Simulation summary

Compound & Symmetry & Theory & Result & experiment \\
\hline
RhSbTe & P213 & r2SCAN+rVV10 & calculated least direct gap 0.78 eV & - \\
antipolar orthorhombic ZrO2 & - & HSE06 & calculated least direct gap 5.52 eV; calculated band gap with spin-orbit coupling 5.38 eV & ZrO2 (monoclinic, P21/c): smallest direct gap 5.3 eV (electron energy loss spectroscopy); ZrO2 (phase not stated): band gap 5.8 eV \\
Ca2Ge7O16 & P-4b2 & HSE06 & calculated least direct gap 5.11 eV; density 4.65 g/cm³; energy above competing phases -15 meV/atom & optical gap 5.5 eV (powder, diffuse reflectance) \\
RuMgLaSrO6 & Pc & HSE06 & calculated least direct gap 2.74 eV; calculated band gap with spin-orbit coupling 2.72 eV & - \\
KLaSi(CN2)4 & P21212 & HSE06 & calculated least direct gap 5.35 eV & - \\
HgCs2GeTe4 & I-42m & HSEsol & calculated least direct gap 1.65 eV; density 5.82 g/cm³; energy above competing phases 6 meV/atom & - \\
In2TeSe & R3m & HSE06 & calculated least direct gap 0.98 eV; calculated band gap with spin-orbit coupling 0.88 eV & - \\
GaMgGeN3 & Cc & HSE06 & calculated least direct gap 3.78 eV; calculated band gap with spin-orbit coupling 3.78 eV & - \\
AgPN2 & I-42d & HSE06 & calculated least direct gap 4.20 eV & - \\
V2MgO6 & C2/m & HSEsol & calculated least direct gap 4.47 eV; density 3.21 g/cm³; energy above competing phases 9 meV/atom & - \\
Rb3AsS4 & Pnma & HSE06 & calculated least direct gap 3.32 eV; calculated band gap with spin-orbit coupling 3.32 eV & - \\
V2Zn4O9 & P21 & HSE06 & calculated least direct gap 4.01 eV & - \\
Au2HgGeTe2Se2 & C2 & HSE06+D3 & calculated least direct gap 1.76 eV; calculated band gap with spin-orbit coupling 1.46 eV; density 8.56 g/cm³; energy above competing phases 108 meV/atom & - \\
SnNa2Si3O9 & P63/m & HSE06 & calculated least direct gap 5.94 eV; calculated band gap with spin-orbit coupling 5.62 eV; density 3.43 g/cm³; energy above competing phases 11 meV/atom & - \\
InSc3S6 & Fdd2 & HSE06 & calculated least direct gap 2.30 eV & - \\
SnZnNa2S4 & Pmn21 & HSE06 & calculated least direct gap 2.69 eV; calculated band gap with spin-orbit coupling 2.69 eV; density 2.93 g/cm³; energy above competing phases 23 meV/atom & SnZnNa2S4 (tetragonal, I-4): band gap 3.1 eV \\